Computed values

Crystal  Space group  Case  Method  Remark  Result  experimental value
Cs2NaSb  R3m  temperature: 300  Boltzmann equation in PET-MAD, on a structure that the potential relaxed and DFT didn't  -  share of the lattice thermal conductivity that is tunnelling between modes at 300 K by the Boltzmann equation in a learned potential 6.43 %; share of the heat-carrying phonons' scattering that is by four-phonon collisions at 300 K by the Boltzmann equation in a learned potential 17.2 %; free path beyond which half of the heat is carried at 300 K by the Boltzmann equation in a learned potential 14.0 nm; lattice thermal conductivity along a at 300 K by the Boltzmann equation in a learned potential 0.85 W/(m K); lattice thermal conductivity along b at 300 K by the Boltzmann equation in a learned potential 0.85 W/(m K); lattice thermal conductivity along c at 300 K by the Boltzmann equation in a learned potential 0.57 W/(m K)  -
ordered Sn$_{0.375}$Ge$_{0.5}$Si$_{0.125}$  P$\bar{4}$3m, No. 215  temperature: 300  r²SCAN+rVV10  -  lattice thermal conductivity in its best direction at 300 K by the Boltzmann equation in r2SCAN 26.42 W/(m K); mean lattice thermal conductivity with one isotope of each element at 300 K by the Boltzmann equation in r2SCAN 28.94 W/(m K); share of the heat-carrying phonons' scattering that is by four-phonon collisions at 300 K by the Boltzmann equation in r2SCAN 11.3 %; free path beyond which half of the heat is carried at 300 K by the Boltzmann equation in r2SCAN 359.6 nm; lattice thermal conductivity along a at 300 K by the Boltzmann equation in r2SCAN 26.42 W/(m K); lattice thermal conductivity along b at 300 K by the Boltzmann equation in r2SCAN 26.42 W/(m K)  -
Li3BC2  C2/m  -  r²SCAN, for the best-conducting or the mean polarisation  -  energy of the lowest plasmon for the best-conducting or the mean polarisation 3.75 eV  -
ZnSc$_{8}$Hf$_{6}$N$_{15}$  R$\bar{3}$m, No. 166  -  r²SCAN  -  calculated band gap 0.00 eV  -
CrMnSi$_{4}$  Cmmm, No. 65  -  r²SCAN  -  volume 11.6 Å³ per atom  -
Ag$_{2}$CdTiTe$_{4}$  I$\bar{4}$2m, No. 121  temperature: 300, bands: hse06, carriers: holes, doping: 19  strained cells' stresses (r²SCAN)  -  longitudinal modulus, as AMSET was given it 56 GPa  -
Tc2Os3C  P63/mmc  (10-12) surface  r²SCAN  -  work function 4.87 eV  -
YAg3OBr4  P4/nmm  -  r²SCAN  -  bulk modulus 41 GPa  -
CrTiO$_{3}$  R$\bar{3}$, No. 148  -  r²SCAN  -  formation energy -2.79 eV per atom  -
Ho$_{3}$Fe$_{4}$Ge$_{4}$  Immm, No. 71  -  r²SCAN  4f moments left out  largest atomic moment 2.65 μB; magnetisation 0.00 T; size of the spin polarisation at Fermi level 0.00 %; lead of parallel spins over the best other order -81 meV per magnetic atom  -
Al$_{2}$Ti$_{2}$SnSi$_{2}$O$_{13}$  P312, No. 149  -  r²SCAN  -  formation energy -2.96 eV per atom  -
CaCuP$_{3}$  P2$_{1}$2$_{1}$2$_{1}$, No. 19  -  HSE  -  calculated band gap 1.48 eV  -
Y2TiS5  Pbam  -  rev-vdW-DF2  -  formation energy -1.87 eV per atom  -
V$_{4}$CrRu  Cmmm, No. 65  -  r²SCAN, from the Fermi surface  -  mean plasma frequency 5.36 eV  -
K$_{2}$CuV$_{2}$O$_{7}$  P$\bar{4}$2$_{1}$m, No. 113  -  r²SCAN+U  -  volume 16.6 Å³ per atom  -
CuMg2O3  Immm  -  r²SCAN+U  -  density 4.74 g/cm³; energy above competing phases 66 meV/atom  -
CaCdO$_{2}$  R$\bar{3}$m, No. 166  -  HSE  -  calculated band gap 3.36 eV  Cd0.5Ca0.5O (alloy, Fm-3m): optical gap 2.83 eV
Tb$_{5}$Fe$_{12}$As$_{7}$(001) surface  P4/mmm, No. 123  -  r²SCAN  -  surface energy 0.65 J/m²  -
rock salt VC  Fm$\bar{3}$m, No. 225  -  r²SCAN  -  volume 8.9 Å³ per atom  volume 9.14 Å³/atom (diffraction)
MgZr$_{4}$N$_{6}$  C2/c, No. 15  -  r²SCAN  -  density 5.57 g/cm³; energy above competing phases 46 meV/atom; cohesive energy 6.53 eV/atom  -
Na$_{2}$PbNiO$_{4}$  P2/m, No. 10  -  r²SCAN+U  -  calculated band gap 1.29 eV  -
antiperovskite Ti$_{3}$InN  -  -  GGA-PBEsol  -  net magnetic moment 0.00 μB per atom  -
LiNb$_{2}$O$_{4}$  P$\bar{3}$m1, No. 164  -  r²SCAN  -  bulk modulus 95 GPa  -
MoB$_{2}$S$_{4}$  R$\bar{3}$m, No. 166  -  r²SCAN+rVV10  -  volume 15.6 Å³ per atom  -
B27 FeB  -  -  r²SCAN  -  volume 8.1 Å³ per atom  volume 8.23 Å³/atom (300 K, diffraction)
Co13Ga3  Amm2  -  r²SCAN  -  net magnetic moment 1.34 μB per atom  -
ReRuOs  Ama2  -  r²SCAN  -  net magnetic moment 0.00 μB per atom  -
Zn$_{4}$GeSiS$_{4}$  R3m, No. 160  temperature: 300  HSE  -  lattice thermal conductivity along c at 300 K by the Boltzmann equation in HSE06 22.35 W/(m K)  -
WB$_{6}$O$_{12}$(211) surface  Pnnm, No. 58  -  r²SCAN  -  ionization potential 8.13 eV  -
CuMnS2  I-42d  (100) surface  r²SCAN  -  surface energy 0.71 J/m²  -
Si$_{4}$BC$_{4}$P  R3m, No. 160  -  HSE06 with spin-orbit coupling where it matters, at 300 K  -  density-of-states mass of the holes in HSE06 1.37 mₑ  -
Fe$_{3}$Ni(101) surface  P4/mmm, No. 123  -  r²SCAN  -  surface energy 2.55 J/m²  -